Simulation summary

- LaYGa$_2$O$_6$ (P4/mmm): SevenNet-0 (machine-learned potential) volume 11.6 Å³ per atom
- scheelite-type SrWO$_4$: r2SCAN meta-GGA (remark: without LO-TO splitting) highest zone-center phonon frequency 933 cm⁻¹ [measured: highest zone-centre phonon = 921 cm⁻¹ (room-temperature Raman scattering)]